compound & symmetry & case & functional & remark & result & measured \\
\hline
Ca2PtAs2 & C2/m & - & HSE06 & - & calculated band gap E$_{g}$ 0.00 eV & - \\
W$_{3}$MoGeSi$_{7}$ & Imm2, #44 & neutral germanium-on-silicon antisite defect (site 2 of 5), 36-atom host supercell & r2SCAN+SOC & - & DOS within ~0.4 eV of E$_{F}$ 0.113 states/eV per atom & - \\
SnGeSi$_{10}$ & Pmm2, #25 & phosphorus incorporated on the silicon sublattice (site 8 of 10), site fraction 1/20 & OFR2 & doubtful & net magnetic moment of the simulation cell (spin only) 0.096 Bohr magnetons; maximum local spin moment 0.011 Bohr magnetons & - \\
BaPdP & P-6m2 & - & PBEsol & - & DOS within ~0.2 eV of E$_{F}$ 0.570 states/eV per atom; mean Fermi velocity ⟨v$_{F}$⟩ 4.728 10⁵ m/s; modulus of rigidity (Hill average) 28.02 GPa; Hill Young's modulus E$_{H}$ 74.94 GPa; C$_{11}$ 128.9 GPa; C$_{12}$ 84.46 GPa & - \\
wolframite-type MgMoO4 & P2/c & (110) surface, 7.2 Å film & HSE06 & - & average nearest-neighbor distance ⟨d$_{NN}$⟩ 1.805 Å; film thickness t from the outermost nuclear positions 7.637 Å; minimum interatomic distance 1.715 Å & - \\
Mn$_{9}$SiGe$_{2}$ & P-3m1, #164 & - & r2SCAN & - & density ρ 6.968 g/cm3; average nearest-neighbor distance ⟨d$_{NN}$⟩ 2.636 Å; a-axis lattice constant 5.314 Å; cell parameter along the c axis 6.507 Å; mean bond length at the Ge site for 12-fold coordination 2.664 Å; mean bond length at the Si site for 12-fold coordination 2.642 Å & - \\
Pb2Cd2Sn4Te3S5 & Cm & - & PBEsol & - & volume 26.8 Å³/atom & - \\
SrCuMnSe$_{3}$ & Cmcm, #63 & - & PBEsol & - & DOS within ~0.4 eV of E$_{F}$ 0.358 states/eV per atom; electron spin polarization in an energy window around E$_{F}$ 76.38 %; modulus of rigidity (Hill average) 23.90 GPa; Hill Young's modulus E$_{H}$ 63.09 GPa; maximum local spin moment 3.834 Bohr magnetons; VRH Poisson's ratio 0.320 & - \\
8H-ZnS & P6$_{3}$mc, #186 & niobium incorporated on the zinc sublattice (site 2 of 4), site fraction 1/24 & PBEsol & doubtful & substitutional energy 2.73 eV & - \\
SrW$_{2}$O$_{6}$ & C2/m, #12 & - & r2SCAN+rVV10 & doubtful & calculated widest gap in the density of states around E$_{F}$ 1.721 eV & - \\
Ba$_{4}$SbS$_{2}$ & Cmcm, #63 & (110) surface, film 8.9 angstroms in thickness & PBEsol & - & calculated band gap E$_{g}$ 0.00 eV & - \\
potassium gold(III) chloride & P2$_1$/c & - & PBEsol & - & E$_{f}$ -0.98 eV atom⁻¹ & formation enthalpy -609 kJ/mol (isoperibol solution calorimetry) \\
ScZrP$_{2}$ & P4/mmm, #123 & (110) surface, film 5.2 angstroms in thickness & LDA+SOC & - & DOS within ~0.2 eV of E$_{F}$ 0.381 states/eV per atom & - \\
HfRuFeGa & F-43m, #216 & (110) surface, film 8.6 angstroms in thickness & PBEsol+DMFT & - & calculated band gap E$_{g}$ 0.00 eV & - \\
BaCo$_{2}$B$_{2}$ & I4/mmm, #139 & - & r2SCAN+rVV10 & - & DOS within ~0.2 eV of E$_{F}$ 0.354 states/eV per atom & - \\
In6GaBi2 & - & (001) film, about 8 Å thick (on the ordered crystal's own axes), with Mg for the outermost In & PBEsol & - & average nearest-neighbor distance ⟨d$_{NN}$⟩ 2.961 Å; thickness t measured between outermost atomic centres 4.967 Å; nearest-neighbour distance from a substitution site to the rest of the slab 2.877 Å & - \\